Computed values

- BaSb2O6(11-20) slab (space group P-31m), 10.8 Å thick film: DFT-PBE calculated Eg 2.2 eV
- sodium lithium niobium oxide (NaLiNb2O6) (space group R3), point defect F(O) (site 1 of 2), substitution level 1/24: DFT-PBEsol lattice parameter a 5.299 Å, lattice parameter c 14.85 Å, mean distance between the dopant and the closest atom 2.168 Å, per-atom volume change ΔV/V0 0.846 %
- nickel iridium silicide (Ni3IrSi4) (space group Pm): DFT-PBEsol lattice parameter a 5.179 Å, lattice constant b 3.359 Å, lattice parameter c 5.739 Å, conventional unit-cell parameter β 90.03 °
- tin lead fluoride (Sn3PbF8) (space group Pm-3m): DFT-PBEsol K0 79 GPa
- Sc2CO(11-20) slab (space group P-6m2), 5.7 Å thick film: DFT-PBE ionization potential (IP) 2.8 eV
- yttrium scandium indium nitride (Y3ScIn2N6) (space group Pmmm), neutral point defect V(In), calculated in a cell of 24 atoms: DFT-HSE06 (remark: doubtful: the moment doesn't fit the electron count, so bands are partly filled on this k-mesh) calculated maximum gap around the Fermi energy 1.263 eV, calculated E_LUMO − E_HOMO 0.000 eV, net spin magnetization integrated over the cell 2.5 μB, largest local magnetic moment (spin contribution) 0.571 μB
- In2Ga3N5 (space group R3m), neutral Li interstitial, 30-atom cell, from the pure elements: DFT (LDA) (remark: doubtful: it includes the strain energy of another functional's geometry) ΔEf 0.1 eV
- HfSnS2Se2 (space group C2): DFT-PBE calculated Eg 1.1 eV
- ordered Ta0.5Nb0.5C(11-20) slab (space group P-6m2), 3.7 Å thick film: DFT-PBE mean nearest-neighbour distance 2.065 Å, slab thickness between the outermost nuclei 2.909 Å, minimum atomic pair distance r_min 2.009 Å
- CsRbPtCl3Br3 (space group R3m): AM05 (remark: doubtful: it includes the strain energy of another functional's geometry) ΔHf -1.1 eV/atom
- Mo-Fe-Pt compound MoFePt2 (space group P4/mmm), (110) face, 3.8 Å thick film: MACE-MPA-0 (machine-learned potential) γ_surf 2.2 J/m2
- Cu, slab model of the (001) surface, ≈14-Å-thick layer: DFT-PBEsol work function 4.7 eV
- AsSbSeTe2 (space group Imm2): LAK (remark: doubtful: it includes the strain energy of another functional's geometry) ΔHf 0.3 eV/atom
- NbPBr (space group P-6m2), neutral point defect V(Nb) (next to 6 P), referenced to the elemental phases, 24 atoms per supercell, biaxial ε∥ = -0.75% in (0001): PET-OMAD-S (machine-learned potential) (remark: doubtful: it includes the strain energy of another functional's geometry) ΔEf 2.6 eV
- TaMoSe4 (space group C2/m), sheet, 1 layer: DFT (LDA) (remark: doubtful: it includes the strain energy of another functional's geometry) ΔHf -0.7 eV/atom
- K-Bi-Pb compound KBiPb (space group Imma): DFT-r2SCAN (remark: doubtful: the cell and its end members may not have kept one structure) mixing energy relative to KBi2 and KPb2 in the Fd-3m structure -14.29 meV atom⁻¹
- CdMgSTe(11-20) slab (space group P3m1), 8.6 Å thick film: HSE06@PBE calculated minimum vertical band gap 2.693 eV
- ScB2N3(100) slab (space group C2/m), 10.6 Å thick film: DFT (LDA) ionization potential (IP) 4.8 eV
- SnGeTe2 (space group Cm), (010) surface, 8.6 Å film: HSE03 ionization potential (IP) 4.7 eV
- Ta2WS6 (space group Cm), sheet, 1 layer: vdW-DF-cx N(E) within ~0.2 eV of EF 0.548 states/eV per atom
- PbCdPF (space group P4/nmm), neutral Pb-on-P antisite, 32-atom cell, from the pure elements: rVV10 ΔEf 1.0 eV
- zirconium platinum selenide (ZrPtSe4) (space group P2/m): PBE+D3(BJ) lattice parameter a 5.890 Å, lattice constant b 3.755 Å, lattice parameter c 6.030 Å, mass density 7.507 g/cm3, mean nearest-neighbour distance 2.583 Å, conventional unit-cell parameter β 93.06 °
- CdPSe3 (space group R-3), 2D sheet, 1-layer: LAK ionization potential (IP) 6.0 eV
- WMoS2Se2 (space group Pm), 2D sheet, 1-layer: optB88-vdW calculated minimum vertical band gap 1.618 eV [expt.: WMoS2Se2 (alloy, P63/mmc): optical gap 1.74 eV (nanostructure, UV-Vis absorbance)]